Ca5Au4Mg [P4/mmm], +2.4% uniaxial strain along [001] by SOGGA -> density of states within about 0.2 eV of the Fermi level 0.674 states/eV per atom, energy relative to the unstrained cell 1.354 meV/atom, uniaxial stress, positive in tension 0.681 GPa
anti-CdI2-type Ti2O [P-3m1, No. 164], [0001], [1-100] shear strain component = +2.25% by r2SCAN meta-GGA -> density of states within about 0.2 eV of the Fermi level 0.325 states/eV per atom, mean Fermi velocity 4.221 10⁵ m/s, energy relative to the unstrained cell 2.222 meV/atom, shear stress 2.608 GPa
rhombohedral La2Ir [R-3m, No. 166] by DFT-LDA -> density of states within about 0.2 eV of the Fermi level 1.020 states/eV per atom, mean Fermi velocity 3.959 10⁵ m/s
UCu2Si2 [P4/nmm] by HSE12s -> density of states within about 0.2 eV of the Fermi level 0.216 states/eV per atom, spin polarisation near the Fermi level 23.49 %, largest spin moment on one atom 2.001 μB [experiment: UCu2Si2 (I4/mmm): ordered moment 2 μB (for U, neutron powder diffraction)]
rhombohedral Sc2V3Cu [R-3m, No. 166] by r2SCAN meta-GGA -> density of states within about 0.2 eV of the Fermi level 1.076 states/eV per atom
hexagonal TiVIr6 [P-6m2, No. 187] by r2SCAN meta-GGA -> density of states within about 0.2 eV of the Fermi level 0.530 states/eV per atom
orthorhombic Ru2Pt4CoCu [C222, No. 21] by DFT-LDA -> density of states within about 0.2 eV of the Fermi level 1.146 states/eV per atom, spin polarisation near the Fermi level -8.32 %, largest spin moment on one atom 1.184 μB
rhombohedral Mg2AuCu3 [R-3m, No. 166] by HSE06 hybrid DFT -> density of states within about 0.2 eV of the Fermi level 0.322 states/eV per atom